First-principles data

| Compound | Space group | Method | Computed band gap [eV] | lab value |
|---|---|---|---|---|
| Ag4Mg14InSbTe20 | I-4 | HSE06 | 0.65 | - |
| monoclinic barium tetragermanate | C2, No. 5 | HSE06 | 4.87 | - |
| trigonal ZnGeTe₂ | P3m1, No. 156 | HSE06 | 1.47 | - |
| hexagonal lutetium oxysulfide | P6₃/mmc, No. 194 | HSE06 | 4.04 | Lu2O2S (P-3m1): optical gap 4.48 eV (at an unstated temperature, by diffuse reflectance, on a powder) |
| Mg2As2O7 | Fd-3m | HSEsol | 2.93 | - |
| tetragonal LiBeGa₄SbAs₄ | I4̄, No. 82 | HSEsol | 1.55 | - |
| RbCuZrS3 | Pnma | r2SCAN | 0.70 | RbCuZrS3 (Cmcm): band gap 1.44 eV (diffuse reflectance) |
| tetragonal RbPb₂IBr₄ | I4/mcm, No. 140 | HSE06 | 3.27 | RbPb2IBr4 (alloy, tetragonal layered, RbPb2Br5 type, I4/mcm): optical gap 2.94 eV (optical absorption spectroscopy) |
| monoclinic intermetallic Mn₅Fe₂ | C2/c, No. 15 | r2SCAN | 0.00 | - |
| monoclinic BiAsS₃ | P2₁/c, No. 14 | HSE06 | 2.16 | - |
| tetragonal BaB₂S | P4/mmm, No. 123 | HSE06 | 0.92 | - |
| rhombohedral calcium titanium oxide | R3c, No. 161 | HSE06 | 4.38 | CaTiO3 (orthorhombic perovskite, Pnma): band gap 3.5 eV |